We ran LDA on a FeNiB(010) slab (Ima2) (film thickness 5.0 Å) (remark: doubtful: it includes the strain energy of another functional's geometry) and found that its surface energy per unit area is 3.8 J m-2. When a slab model of the (001) surface of IrO2 (iridium dioxide) (thickness ≈ 10 Å, Ge substituted for the outermost Ir) is calculated with PBE, the D(E) averaged from about 0.2 eV below to about 0.2 eV above EF is 0.438 states/eV per atom. When InAl2SbAs2 (Imm2) is calculated with HSE06, the calculated band-gap energy is 1.2 eV. When Co3AlFe2 (P-3m1) is calculated with EAM (force field), the V/N is 12 Å^3/atom. We ran PET-OMAD-S (machine-learned potential) on a neutral Cd-on-Pb antisite defect (Cd_Pb) in PbCdTe2 (R-3m) (28 atoms per supercell, pure elements as reference) and found that its formation enthalpy is 0.3 eV. We ran HSE06 on a slab model of the (11-20) surface of SrCd2Sb2 (thickness ≈ 9 Å, As substituted for the outermost Sb) and found that its E_vac − E_VBM is 4.0 eV. We ran r2SCAN on Bi substituting for Si (site 4 of 4) in Sn2Si4C5Ge (P3m1) (6.25% Bi) and found that its D(E) averaged from about 0.4 eV below to about 0.4 eV above EF is 0.089 states/eV per atom. When a two-dimensional structure of BN (boron nitride) (P-6m2) (4L) is calculated with LDA (remark: doubtful), the EA is 2.0 eV. In the lab, BN (cubic, F-43m) shows an electron affinity of -0.3 eV. We ran HSE06@PBE on a GaAlPAs(11-20) slab (P3m1) (film thickness 9.8 Å) and found that its E_vac − E_VBM is 5.7 eV. When Li2CaSiO4 (I-42m) is calculated with r2SCAN, the V/N is 10 Å^3/atom. In the lab, Li2CaSiO4 (I-42m) shows a volume of 10.33 Å³/atom (diffraction). When a (110) film of ZnO (about 9 Å thick, with Ni for the outermost Zn) is calculated with PBEsol, the calculated band-gap energy is 0.0 eV. We ran LDA on Janus SnSSe (P3m1) and found that its V/N is 23 Å^3/atom. When a neutral vacancy on the Hf sublattice (V_Hf) in m-hafnium dioxide (Hf-rich case, periodic cell with 24 atoms) is calculated with PET-OMat-S+D3(BJ) (machine-learned potential), the formation enthalpy is 16.7 eV. We ran PBE on Ca3MgF8 (Immm) and found that its theoretical density is 2.727 g/cm³, its ⟨dNN⟩ is 2.128 Å, its a is 6.922 Å, its unit cell dimension b is 7.214 Å, its cell length c is 7.231 Å and its average distance d_avg from Mg to the 6 nearest atoms is 2.071 Å. When the (010) surface plane of Ta2O5 (tantalum(V) oxide) (Pmmn) (film thickness 13.0 Å) is calculated with HSE06@PBE, the calculated band-gap energy is 2.8 eV. As measured, bulk Ta2O5 (phase not stated) has a band gap of 3.9 eV. When a two-dimensional structure of BiSbTe3 is calculated with HSE06, the EA is 4.4 eV. We ran PBE on an AgCuNiSn(110) slab (F-43m) (film thickness 4.4 Å) and found that its E_vac − EF is 4.2 eV. When Zn2SeS (P-4m2) is calculated with LDA (VWN) (remark: doubtful: it includes the strain energy of another functional's geometry), the alloy formation enthalpy from the F-43m parent compounds ZnS and ZnSe is 9.992 meV per atom. We ran PBE on a ScAlN2(001) slab (I41/amd) (film thickness 8.3 Å) (remark: doubtful: it includes the strain energy of another functional's geometry) and found that its surface energy per unit area is 1.4 J m-2. We ran PBEsol on CoF2 (cobalt difluoride) (P42/mnm) and found that its a is 4.652 Å. Experimentally, CoF2 (P42/mnm) has a = 4.695, c = 3.18 Å (diffraction). We ran PBEsol on a Ru2Al3(001) slab (I4/mmm) (film thickness 7.1 Å) and found that its surface energy per unit area is 1.5 J m-2. When the (11-20) surface of Li2BiNbO6 (R-3) (5.3 Å film) is calculated with HSE06@PBE, the calculated minimum direct energy gap is 2.603 eV. We ran PBE on Pt2GeSi (Pm) and found that its D(E) averaged from about 0.4 eV below to about 0.4 eV above EF is 0.272 states/eV per atom. When La incorporated on the Cd sublattice (La_Cd) in CdZnO2 (P3m1) (on 1 of 9 sublattice sites) is calculated with PBE, the a is 3.468 Å, the cell length c is 5.727 Å, the mean dopant–neighbour distance over the 4 closest atoms is 2.272 Å and the volume change per atom is 1.952 %.